* chalcopyrite zinc tin phosphide in I-42d: PBEsol (remark: the highest polar mode's) long-wavelength transverse optical (TO) phonon frequency 350 cm⁻¹
* LaPdBi in F-43m: revPBE bulk modulus B_0 65 GPa
* PrPt in Pnma: vdW-DF-cx enthalpy of formation -1.09 eV atom⁻¹; vs measured: PrPt (Cmcm): formation enthalpy -206.9 kJ/mol (298 K, high temperature calorimetry)
* Zn2MoO4(TeO3) in P2_1: PBE enthalpy of formation -1.55 eV atom⁻¹
* SrMg3SiN4 in I4_1/a: HSE06 volume 12.4 Å³ per atom; vs measured: volume 12.40 Å³/atom (293 K, diffraction)
* silicon tetraiodide in Pa-3: rev-vdW-DF2 enthalpy of formation -0.32 eV atom⁻¹; vs measured: formation enthalpy -189.5 kJ/mol, or -0.3928 eV/atom (298 K)
* LiBaF3 in Pm-3m: PBE0 volume 12.7 Å³ per atom
* BaSO4 in Pnma: HSEsol bulk modulus B_0 60 GPa; vs measured: bulk modulus 58.2 GPa (barite, single crystal, 298 K, adiabatic)
* sphalerite zinc telluride: LDA long-wavelength transverse optical (TO) phonon frequency 188 cm⁻¹; vs measured: zone-centre TO phonon 179 cm⁻¹ (zincblende, 298 K, Raman scattering)
* Sc5Ga3 in P6_3/mcm: PBE0 magnetic moment 0.00 μB per atom
* millerite (nickel(II) sulfide): vdW-DF3-opt2 spin magnetic moment μ_S on the nickel atom 0.00 Bohr magnetons; vs measured: NiS (B8 (NiAs type), P63/mmc): ordered moment 1.5 μB (for Ni, at 0 K)
* hcp yttrium in P6_3/mmc: r²SCAN+D4 volume 33.5 Å³ per atom; vs measured: volume 33.18 Å³/atom (diffraction)
* hematite (ferric oxide): LDA bulk modulus B_0 306 GPa; vs measured: bulk modulus 207 GPa (corundum type (alpha), single crystal, single-crystal XRD compression)
* cubic tin telluride: PBE+D3 volume 31.3 Å³ per atom; vs measured: volume 31.55 Å³/atom (diffraction)
* Nb2AlC MAX phase: LAK isotropic shear modulus 118 GPa, E_iso 292 GPa, ν_iso 0.231, elastic stiffness coefficient c11 320 GPa, elastic stiffness coefficient c12 106 GPa, elastic stiffness coefficient c13 117 GPa; vs measured: shear modulus 117 GPa (polycrystal, ultrasonic speeds of sound), Young's modulus 286 GPa, Poisson's ratio 0.21 (polycrystal, ultrasonic speeds of sound)
* B2 HfRh: PBE+D3 spin magnetic moment μ_S on the rhodium atom 0.00 Bohr magnetons
* cubic niobium-tin, structure relaxed at the r²SCAN level: RPA (remark: from white Sn) enthalpy of formation -0.27 eV atom⁻¹; vs measured: NbSn0.3333 (alloy, Pm-3n): formation enthalpy -21.59 kJ/mol (298 K, Knudsen effusion mass spectrometry at high temperature)
* Cu12Sb4S13 in I-43m: r²SCAN energy of cohesion 3.60 eV atom⁻¹
* delta′-LiAl3: r²SCAN elastic stiffness coefficient c33 147 GPa, elastic stiffness coefficient c44 45.6 GPa, elastic stiffness coefficient c66 45.6 GPa
* PdCrO2 in R-3m: r²SCAN+D4 (remark: in its own antiferromagnetic order) magnetic moment 0.00 μB per atom
* BaHgSe2 in Pmc2_1, r2SCAN+rVV10 optimized structure: PBE0 calculated minimum direct band gap 2.20 eV; vs measured: band gap 1.56 eV (optical diffuse reflectance spectroscopy)
* RuGa2 in Fddd: r²SCANh calculated E_g 0.67 eV; vs measured: band gap 0.36 eV (polycrystal, 95% dense, Arrhenius fit of resistivity above 500 K)
* orthorhombic silver chromate: PBE+D3 (remark: D3 may have made this false) volume 13.8 Å³ per atom; vs measured: volume 13.99 Å³/atom (diffraction)
* cubic perovskite barium iridate: r²SCAN (remark: in its own antiferromagnetic order) magnetic moment 0.00 μB per atom; vs measured: BaIrO3 (C2/m): net moment 0.006 μB/atom (a weak ferromagnet's, saturated only at 20 T, at 5 K)